DFT results

Crystal	Symmetry	Case	experiment	Functional	Remark	Result
K3LaBr6 (potassium lanthanum bromide)	R-3, no. 148	(11-20)-oriented surface, 8.2-Å-thick slab	-	PET-OMat-S (machine-learned potential)	-	E_surf 0.13 J m-2
Au2Ag3 intermetallic	I4/mmm, no. 139	In on the Ag site (In_Ag) (next to 8 Ag and 4 Au), sublattice concentration 1/15	-	PBEsol	-	N(E) within ~0.4 eV of EF 0.260 states/eV per atom
Zr5C3Sn2	P-1, no. 2	neutral vacancy on the Zr sublattice (V_Zr) (site 3 of 3), periodic cell with 30 atoms	-	MS-PBEl	-	N(E) within ~0.4 eV of EF 0.326 states/eV per atom
Mo2GaC MAX phase	P63/mmc	B substituting for C, 1 in 8	-	HSE06	-	ΔE_sub -0.58 eV
ordered In0.5Ga0.5LuO3	C2/m, no. 12	-	-	HSE06	-	ΔH_mix relative to GaLuO3 (Cmcm) and InLuO3 (Cmcm) 12.29 meV per atom
LiTaCoGa intermetallic	F-43m, no. 216	-	-	r2SCAN+rVV10	-	volume 12.5 A^3/atom
zinc-blende AlAs (110) surface	F-43m, no. 216	10.0-Å-thick slab	-	PBEsol+SOC	doubtful: it includes the strain energy of another functional's geometry	E_surf 0.82 J m-2
wurtzite-derived BeSiN2	-	S on the N site (S_N) (site 2 of 2), sublattice concentration 1/32	-	LDA	-	total spin magnetic moment of the cell 0.999 μB; maximum spin magnetic moment on a single atom 0.136 μB
Pu2Pd2In intermetallic	P4/mbm, no. 127	(100)-oriented surface, 11.1-Å-thick slab	-	PBEsol	not the ground state	N(E) within ~0.2 eV of EF 3.587 states/eV per atom; near-EF spin polarization 82.64 %; maximum spin magnetic moment on a single atom 5.134 μB
La2C2N4ClF	Pm	-	-	optPBE-vdW	-	Hill shear modulus 31.83 GPa; E_VRH 83.70 GPa; highest Gamma-point phonon wavenumber of the calculated cell 2041 cm^-1; Poisson's ratio νH in the Hill approximation 0.315; speed of sound (longitudinal, polycrystalline) 5.172 km s⁻¹; aggregate shear-wave velocity VS 2.688 km s⁻¹
2H-AgNiO2	P63/mmc, no. 194	-	a = 2.937, c = 12.237 Å (powder)	r²SCAN	-	lattice parameter a 2.924 angstrom; c-axis lattice parameter 12.22 angstrom
Sc2CrReCSi2	P1	-	-	PBEsol+DMFT	-	largest long-lived d-shell local moment in the paramagnetic state 0.288 μB; maximum instantaneous local moment of a d shell 1.924 μB; quasi-particle mass in units of the bare band mass 1.141
Ag2Cu	Fmmm	(110) surface, 7.6 Å film	-	r²SCAN	-	E_surf 1.27 J m-2
Pb3Sn2SSe4 (100) surface	I4/mmm, no. 139	4.2-Å-thick slab	-	optB88-vdW	doubtful: it includes the strain energy of another functional's geometry	E_surf 0.31 J m-2
ScPtCu intermetallic	I4mm, no. 107	(110)-oriented surface, 9.5-Å-thick slab	-	PBEsol	-	electron work function 3.95 eV
Fe2PdNi6 intermetallic	C2/m, no. 12	(001)-oriented surface, 21.4-Å-thick slab	-	HSE06	doubtful: it includes the strain energy of another functional's geometry	E_surf 2.26 J m-2
cubic La2O3	-	Mo on the La site (Mo_La) (site 1 of 2), sublattice concentration 1/16	-	PBEsol+DMFT	-	largest long-lived d-shell local moment in the paramagnetic state 2.811 μB; maximum instantaneous local moment of a d shell 2.970 μB
Ba2Ag2NiO2Se2	I4/mmm, no. 139	Sb on the Se site (Sb_Se), sublattice concentration 1/8	-	r²SCAN	doubtful: the cells may be in different spin or electronic states, so their differences needn't come from the stated change	ΔE_sub 1.91 eV
MgVRu2 intermetallic	P4/mmm, no. 123	neutral vacancy on the Ru sublattice (v_Ru), periodic cell with 32 atoms	-	TASK	-	N(E) within ~0.4 eV of EF 0.612 states/eV per atom
YGaF6 (yttrium gallium fluoride)	Fm-3m, no. 225	(001)-oriented surface, 8.1-Å-thick slab	-	HSE06	-	ionisation energy 10.62 eV
Li2VGeO5	P4/nmm, no. 129	-	-	r2SCAN+rVV10	-	maximum spin magnetic moment on a single atom 0.775 μB
Ru3AuAl4 intermetallic	Pmmm, no. 47	Ga on the Al site (Ga_Al) (next to 6 Al and 8 Ru), sublattice concentration 1/16	-	r2SCAN-L	-	N(E) within ~0.4 eV of EF 0.262 states/eV per atom
AgAlS2 (silver aluminum sulfide)	P3m1, no. 156	Na on the Ag site (Na_Ag), 11.1% Na doping	undoped AgAlS2 (I-42d): band gap 3.13 eV (single crystal, room-temperature gap)	optB88-vdW	-	calculated maximum bandgap in the neighbourhood of the Fermi energy 1.824 eV; calculated HOMO-LUMO gap 1.824 eV
Sn3SiSe5O3	C2, no. 5	-	-	PBEsol	doubtful: the cell and its end members may not have kept one structure	ΔH_mix relative to Sn3SiO8 (C222) and Sn3SiSe8 (C222) 280.6 meV per atom